compound; space group; system; observed; method; remark; result
monoclinic Hg₂Br₃I; Cm; under 2 GPa; -; HSE06+D3; -; "longest distance from Hg to its first shell of neighbours 2.656 Å; change in volume -16.92 %"
Mg6GeO8; Fm-3m; -1.5% biaxial strain in the (001) plane; -; PBEsol; -; "lowest optical phonon at the zone centre (negative if imaginary) 208.5 cm⁻¹; mean lattice thermal conductivity at 300 K 15.97 W/(m K); lattice thermal conductivity across the c axis at 300 K 16.57 W/(m K); lattice thermal conductivity along the c axis at 300 K 14.78 W/(m K); mean lattice thermal conductivity at 300 K with a single isotope of each element 16.47 W/(m K)"
orthorhombic Rh₅Sb₃; Cmmm; -; -; r²SCAN; -; density of states within about 0.2 eV of the Fermi level 0.857 states/eV per atom
monoclinic Sr₄Te₂BrCl₃; Cm; -; -; LDA; doubtful: it includes the strain energy of another functional's geometry; energy of mixing from Sr2TeBr2 and Sr2TeCl2 in the P-3m1 structure 4.893 meV/atom
BaPtSn3; I4mm; on the lattice of BaPtGe3; -; LDA (VWN); -; theoretical band gap 0.00 eV
MgBiO3; R-3; -2% biaxial strain in the (10-10) plane; -; PBEsol; without LO-TO splitting; highest zone-center phonon 584 cm-1
rhombohedral SrCO₃; R3m; uniaxial strain ∥ [11̄00]: -1%; unstrained SrCO3 (Pnma): highest zone-centre phonon 1546 cm⁻¹ (298 K, Raman spectroscopy); r²SCAN; without LO-TO splitting; highest zone-center phonon 1445 cm-1
monoclinic Sc₆Se₃TeO₂; C2/m; -; -; r²SCAN+D3(BJ); -; formation energy -1.96 eV/atom
trigonal Sn₂GeSSe₅; P3m1; -; -; r²SCAN+D3(BJ); -; volume 24.6 Å³/atom
trigonal TiZr₂S₃Se₃; P3m1; -; -; HSE06+D3(BJ); doubtful: it includes the strain energy of another functional's geometry; formation energy -1.57 eV/atom
tetragonal AgInTe₂; I4̄2m; (110) in-plane biaxial strain of -1%; unstrained AgInTe2 (I-42d): static permittivity 16.1 (298 K); r²SCAN; -; static dielectric constant 11.7
AuCoPd2As2; P-4m2; -; -; r²SCAN+rVV10; -; "density of states within about 0.2 eV of the Fermi level 0.436 states/eV per atom; spin polarisation near the Fermi level 28.84 %; largest spin moment on one atom 1.650 μB"
orthorhombic ZnCd₃Te₄; Pmm2; -; -; HSE06; -; theoretical smallest direct gap 1.638 eV
orthorhombic La₂PtSi₂Ge; Pmm2; -; -; r²SCAN; -; "density of states within about 0.4 eV of the Fermi level 0.458 states/eV per atom; highest zone-centre vibration of the computed cell 378.4 cm⁻¹; energy of mixing from La2PtGe3 and La2PtSi3 in the Pmm2 structure -10.76 meV/atom"
trigonal Na₂PdC₂; P3̄m1; uniaxial strain ∥ [0001]: -1.2%; -; HSE06; -; mean transverse strain 0.240 %
TiTaHfAl5; P4/mmm; -; -; r²SCAN; -; resistivity at 300 K 17.6 μΩ cm